First-principles data

Calculations on Cd2Zn2TeSe3 in C2 with phonons at Γ and the response to a field (r2SCAN+rVV10) yield a total (electronic + ionic) dielectric constant passed to AMSET of 10.1 and an effective polar optical phonon energy ħω_po of 26 meV.
With a learned potential, harmonic, on a structure that the potential relaxed and DFT didn't, we obtain for cubic V$_7$Rh in Im$\bar{3}$m a minimum optical mode frequency at Γ from a machine-learning force field (MLFF, imaginary modes negative) of 153 cm⁻¹, a highest zone-centre mode wavenumber from an ML force field neglecting LO/TO splitting of 296 cm⁻¹, a lowest cell-doubling zone-boundary phonon frequency (MLIP, imaginary modes shown as negative) of 104 cm⁻¹, a wavenumber of the largest imaginary mode from a machine-learned force field (written as negative, 0 if absent) of 0 cm⁻¹, a maximum phonon frequency (machine-learning potential) of 310 cm⁻¹ and a MLIP-predicted mean phonon wavenumber of 213 cm⁻¹.
With r2SCAN+rVV10, we obtain for tetragonal SrZrN$_2$ in P4/nmm an E$_f$ of -1.62 eV per atom.
With r2SCAN meta-GGA, we obtain for rhombohedral Y$_4$ZnS$_3$ in R$\bar{3}$m an average volume per atom of 22.1 Å^3/atom.
With r2SCAN meta-GGA, we obtain for the (310) facet of monoclinic Bi$_3$O$_5$ in C2/m a surface energy σ of 0.40 J m⁻².
Calculations on orthorhombic Y$_3$PdO in Pnma (temperature: 300) with HSE06 hybrid DFT (remark: without scattering by electrons; metallic, and in good metals electrons carry most of the heat; the lattice part leaves out scattering by electrons, so may be too high) yield a HSE06 BTE lattice thermal conductivity κ$_L$ in the best-conducting direction at room temperature of 2.11 W/(m K), a HSE06-BTE average κ$_{lat}$ at room temperature with no isotope scattering of 2.09 W/(m K), a HSE06 lattice thermal conductivity in the a direction at room temperature from the phonon BTE of 2.04 W/(m K), a phononic thermal conductivity κ$_{ph}$ parallel to the crystallographic b axis at room temperature from the BTE at the HSE06 level of 2.11 W/(m K) and a lattice thermal conductivity along the c axis at room temperature (BTE, HSE06) of 2.10 W/(m K).
With HSE06 hybrid DFT, we obtain for orthorhombic ScVO$_3$ in Ibca a calculated energy band gap of 2.51 eV.
With r2SCAN meta-GGA, we obtain for Zr5Bi in Cmmm a ρ of 7.89 g/cm^3, a formation energy ΔE$_{cp}$ relative to the most competing phases of 54 meV/atom, a cohesive energy per atom of 5.28 eV per atom and a total DOS at the Fermi energy of 0.99 per eV per atom.
With r2SCAN meta-GGA, we obtain for cubic La$_3$YO$_6$ in Ia$\bar{3}$ a κ$_{lat}$ along the a axis at room temperature from the phonon Boltzmann equation in r2SCAN of 6.42 W/(m K), a lattice thermal conductivity along the b axis at room temperature (BTE, r2SCAN) of 6.42 W/(m K), a lattice thermal conductivity κ$_L$ in the c direction at room temperature from the phonon BTE with the r2SCAN functional of 6.42 W/(m K), a phonon mean free path at which the normalized cumulative κ$_L$ reaches 0.5 (BTE with r2SCAN, T = 300 K) of 87.9 nm, an average lattice thermal conductivity κ$_L$ at room temperature without isotope scattering (Boltzmann transport equation, r2SCAN) of 6.42 W/(m K) and a proportion of the scattering of heat-conducting phonons due to four-phonon processes at room temperature with the r²SCAN meta-GGA of 2.59 %.
In experiments on Bi4Ge3O12 (I-43d), the volume is 15.34 Å³/atom (diffraction). Calculations on BGO (Bi$_4$Ge$_3$O$_{12}$) with HSE06 hybrid DFT yield an average volume per atom of 15.7 Å^3/atom.
Calculations on monoclinic ScNb$_2$O$_6$ in P2$_1$/c with r2SCAN meta-GGA yield an E$_f$ of -3.12 eV per atom.
Calculations on tetragonal CaRh$_2$Si$_2$ in I4/mmm with r2SCAN meta-GGA yield a modulus of rigidity (G) of 84 GPa and an E of 207 GPa.
With r2SCAN meta-GGA, we obtain for orthorhombic Y$_3$Pd$_3$Ga$_8$ in Immm an average volume per atom of 18.1 Å^3/atom.
Calculations on ZnAl2Te4 in I-4 with r2SCAN+rVV10, harmonic yield a r2SCAN+vdW rms vibrational amplitude of Te per Cartesian direction at 298 K of 0.1077 Å.
With Boltzmann equation in r2SCAN, we obtain for monoclinic PbCu$_2$CdSeS$_3$ in Cm a wave-like tunneling fraction of the lattice thermal conductivity at room temperature from the Boltzmann transport equation with r2SCAN of 2.47 % and a mean fractional phonon linewidth at room temperature from r²SCAN Boltzmann transport calculations of 2.60 %.
Calculations on Fe5Co4Ge in C2/m with r2SCAN meta-GGA yield an average volume per atom of 11.5 Å^3/atom.